Calculated properties

With r2SCAN+SOC, we obtain for B2 RuTi [No. 221] (ε_[111] = -3%, uniaxial) a mean atomic volume of 14.3 Å³ per atom. Experimentally, unstrained RuTi (Pm-3m) has a volume of 14.42 Å³/atom (diffraction).
Calculations on GaMo2Ta [No. 123] with MS-PBEl yield a mean atomic volume of 15.9 Å³ per atom.
With SevenNet-0 (machine-learned potential), we obtain for Ba2ZnCd [Fm-3m] a mean atomic volume of 37.2 Å³ per atom.
With MACE-MPA-0 (machine-learned potential), we obtain for Hf3TiN4 [Pmmm] a mean atomic volume of 11.2 Å³ per atom.
Calculations on CdMgTe2 [No. 115] (biaxially strained by -1.5% in the (001) plane) with r2SCAN meta-GGA yield a mean atomic volume of 34.1 Å³ per atom.
With DFT-LDA, we obtain for Ge7C [No. 38] (biaxially strained by -0.8% in the (001) plane) a mean atomic volume of 18.8 Å³ per atom.
Calculations on ZnCaBaSe3 [No. 63] with DFT-LDA yield a mean atomic volume of 25.5 Å³ per atom.
Calculations on HfRhCuSi2 [I-4m2] with PET-OMat-S (machine-learned potential) yield a mean atomic volume of 14.7 Å³ per atom.
With vdW-DF-cx, we obtain for OsKF6 [No. 148] a mean atomic volume of 15.5 Å³ per atom. As measured, it has a volume of 15.14 Å³/atom (diffraction).
With DFT (PBEsol), we obtain for AgNi5 [No. 123] a mean atomic volume of 11.4 Å³ per atom.
With DFT (PBEsol), we obtain for Cd3MgS4 [No. 160] a mean atomic volume of 24.2 Å³ per atom.
With GAM, we obtain for Si3Ge7 [No. 160] (biaxially strained by -1% in the (0001) plane) a mean atomic volume of 22.8 Å³ per atom.
Calculations on D03 GaFe3 (at p = 2 GPa) with DFT-LDA yield a mean atomic volume of 10.8 Å³ per atom. When GaFe3 (Pm-3m) at ambient pressure is measured, the volume is 12.45 Å³/atom (diffraction).
Calculations on AgSeO3 [No. 11] (biaxially strained by +3% in the (001) plane) with DFT (PBEsol) yield a mean atomic volume of 12.6 Å³ per atom.
With vdW-DF2, we obtain for CuLaSi3 [No. 107] a mean atomic volume of 19.6 Å³ per atom.
Calculations on CdZn2S3 [Cc] (at 4 GPa) with DFT-LDA yield a mean atomic volume of 19.6 Å³ per atom.
Calculations on YLuPAsO8 [I-4m2] with r2SCAN meta-GGA yield a mean atomic volume of 12.3 Å³ per atom.
With SCAN, we obtain for Ru3W [No. 221] a mean atomic volume of 13.9 Å³ per atom.
Calculations on D0c AlPt3 with EAM (force field) (remark: doubtful) yield a mean atomic volume of 15.0 Å³ per atom.
With DFT (PBEsol), we obtain for TiRb2Cl4Br2 [No. 139] (biaxially strained by +0.8% in the (001) plane) a mean atomic volume of 28.8 Å³ per atom.
With DFT (PBEsol), we obtain for Al5In2N4As3 [No. 8] a mean atomic volume of 16.0 Å³ per atom.
With PET-MAD-S 1.6 (machine-learned potential), we obtain for Al2AgS3I [No. 8] a mean atomic volume of 24.6 Å³ per atom.
Calculations on CuPdSr2 [No. 160] (biaxially strained by -2% in the (11-20) plane) with r2SCAN meta-GGA yield a mean atomic volume of 31.4 Å³ per atom.
Calculations on Zr2PdSi2 [Immm] with r2SCAN meta-GGA yield a mean atomic volume of 17.0 Å³ per atom.
With DFT (PBEsol), we obtain for Ta3ZrSi2 [No. 42] a mean atomic volume of 16.5 Å³ per atom.
Calculations on GaV4GeC2 [No. 187] with HSE06 hybrid DFT yield a mean atomic volume of 11.5 Å³ per atom.
Calculations on Hf2Mg2GeO8 [No. 5] with r2SCAN+D3(BJ)-ATM yield a mean atomic volume of 11.8 Å³ per atom.
Calculations on FrPtF6 [R-3m] (+2% biaxial strain in the (0001) plane) with DFT (PBEsol) (remark: doubtful: two programs disagree under PBEsol) yield a mean atomic volume of 19.8 Å³ per atom.
With r2SCAN meta-GGA, we obtain for Y2Se3 [No. 12] a mean atomic volume of 28.9 Å³ per atom.
Calculations on GaPtSrBa [No. 160] (at p = 2 GPa) with MS1 yield a mean atomic volume of 33.3 Å³ per atom.
With SevenNet-0 (machine-learned potential), we obtain for delafossite CuScO2 [No. 166] (ε_[1-100] = -1.6%, uniaxial) a mean atomic volume of 12.9 Å³ per atom. When unstrained CuScO2 (R-3m) is measured, the volume is 12.75 Å³/atom (diffraction).
Calculations on InSc2La2N5 [No. 160] with vdW-DF2 yield a mean atomic volume of 15.4 Å³ per atom.